DFT results

[HSE06] Li6O48Sb17Ta [C2, no. 5]: volume = 11.1 Å³/atom
[r2SCAN] Al2RhSr [Cmcm, no. 63]: volume = 22.1 Å³/atom
[r²SCANh] Sc2Se4Zn [Pnma, no. 62]: volume = 23.7 Å³/atom
[r2SCAN] Ga2C4H12Te2IBr [P1, no. 1]: volume = 16.3 Å³/atom
[r2SCAN] ScPt3 [R-3m]: volume = 15.8 Å³/atom [experiment: ScPt3 (Pm-3m): volume = 15.45 Å³/atom (diffraction)]
[r2SCAN] NaO6RhSi2 [C2/c, no. 15]: volume = 10.7 Å³/atom
[r²SCAN+rVV10] Cd4InLiMgS12Zn5 [P2/m, no. 10]: volume = 22.0 Å³/atom
[HSE06+D3] Mg5SSe3Te [R3m, no. 160]: volume = 19.8 Å³/atom
[r2SCAN] S6Sc3Y [Ia-3, no. 206]: volume = 22.5 Å³/atom
[r²SCAN+rVV10] zirconium(IV) selenide [Fd-3m, no. 227]: volume = 26.1 Å³/atom
[rev-vdW-DF2] AgF [Cmcm]: volume = 15.3 Å³/atom [experiment: AgF (Fm-3m): volume = 14.89 Å³/atom (diffraction)]
[PBEsol] In5Rh3SiTe [Fmm2, no. 42]: volume = 19.5 Å³/atom
[PBEsol] Na3S16Sc8Zr3 [R3m, no. 160]: volume = 19.5 Å³/atom
[r2SCAN] Cu3Po3SeTa [Cm, no. 8]: volume = 27.3 Å³/atom
[r2SCAN] CaGaPd2 [Fm-3m, no. 225]: volume = 17.4 Å³/atom
[r2SCAN] Al3Ru4 [R-3, no. 148]: volume = 13.4 Å³/atom
[r2SCAN] Cu2Pb4S8Sr3 [P-1, no. 2]: volume = 25.0 Å³/atom
[r2SCAN] ReB2-type manganese diboride: volume = 7.7 Å³/atom [experiment: MnB2 (P6/mmm): volume = 7.92 Å³/atom (diffraction)]
[r2SCAN] ZnBeSnGeN4 [Pc]: volume = 11.2 Å³/atom
[r2SCAN] Li2MgPd2 [P-3m1]: volume = 17.6 Å³/atom
[r2SCAN] ytterbium trialuminide [P63/mmc, no. 194]: volume = 18.7 Å³/atom
[r2SCAN] molybdic anhydride [P21, no. 4]: volume = 14.6 Å³/atom [experiment: MoO3 (Pnma): volume = 12.69 Å³/atom (diffraction)]
[r2SCAN] AlPt2Zn [P4/mmm, no. 123]: volume = 14.3 Å³/atom
[HSE06] CuGa2O6P [C2, no. 5]: volume = 14.5 Å³/atom